Calculated properties

Calculations on CuGaHg2S3Te in No. 1 with HISS+SOC yield a mean atomic volume of 23.7 Å³ per atom. With HISS, we obtain for Ag8Al in No. 139 (+1.5% (110) biaxial strain) a mean atomic volume of 17.6 Å³ per atom. Calculations on SrHgIn2Ge in I4mm (-2.4% biaxial strain in the (110) plane) with r2SCAN yield a mean atomic volume of 26.0 Å³ per atom. With AM05, we obtain for ordered Mg0.5Cd0.5S in No. 160 a mean atomic volume of 24.3 Å³ per atom. Calculations on Ta2NiAl3 in P63/mmc with PET-OMat-S (machine-learned potential) yield a mean atomic volume of 14.8 Å³ per atom. Experimentally, BeSiN2 (Pna21) has a volume of 8.36 Å³/atom (diffraction). With LDA, we obtain for chalcopyrite beryllium silicon nitride a mean atomic volume of 8.2 Å³ per atom. With MACE-MPA-0 (machine-learned potential), we obtain for Ag5ScSi in No. 123 a mean atomic volume of 18.6 Å³ per atom. Calculations on scandium dioxide (ScO2) in No. 12 with PBEsol yield a mean atomic volume of 10.4 Å³ per atom. Calculations on AgKPo in No. 129 with PET-MAD-S 1.6 (machine-learned potential) yield a mean atomic volume of 32.5 Å³ per atom. Calculations on ordered PbS0.6Se0.4 in No. 166 (under uniaxial strain of -1.5% in the [0001] direction) with BEEF-vdW yield a mean atomic volume of 28.8 Å³ per atom. With PBEsol, we obtain for O4PtRu in No. 65 a mean atomic volume of 10.6 Å³ per atom. With MS-B86bl, we obtain for CGeV2 in No. 194 (pressure: 6 GPa) a mean atomic volume of 11.4 Å³ per atom. With HSE06, we obtain for CMn2 in No. 58 (remark: doubtful) a mean atomic volume of 11.1 Å³ per atom. With M06-SX, we obtain for CaZrN2 in R-3m a mean atomic volume of 13.4 Å³ per atom. Calculations on BaCSnSr2 in No. 123 with HSE06 yield a mean atomic volume of 31.5 Å³ per atom. Calculations on IrRu3 in Cmmm with LDA yield a mean atomic volume of 13.3 Å³ per atom.